Simulation summary

Q: What does r2SCAN0 give for Ba3InS4Cl (space group I4/mcm)?
A: The formation energy is -2.2 eV per atom.

Task: estimate the HSEsol result for thortveitite-type Mn2P2O7 (space group C2/m).
Answer: spin moment of Mn 4.23 μB

Q: What does PBE+D3 give for Na2WO4 (space group #227)?
A: The calculated band gap is 5.1 eV.

Measurements on Nb3Au (Pm-3n) find a Debye temperature of 253 K (by calorimetry).
Task: estimate the OFR2 result for A15 Nb3Au.
Answer: longitudinal speed of sound 5.04 km/s, transverse speed of sound 2.43 km/s and Debye temperature 305 K

Q: What does DFT (PBE) give for CaAlSiN3 (space group #9)?
A: The formation energy is -1.3 eV per atom.

In the lab, Fe3Al (Fm-3m) shows a formation enthalpy of -78 kJ/mol (assessed experimental data).
Q: What does PBE+D3 give for Fe3Al (space group #225)?
A: The formation energy is -0.2 eV per atom.

Experiment gives K2O (Fm-3m) a formation enthalpy of -86.4 kcal/mol (anti-fluorite, 298 K).
Q: What does DFT (LDA) give for antifluorite K2O?
A: The formation energy is -1.3 eV per atom.

As measured, TiO2 (P42/mnm) has a smallest direct gap of 3.2 eV (rutile).
Task: estimate the HSEsol result for rutile TiO2 (space group #136).
Answer: calculated least direct gap 3.43 eV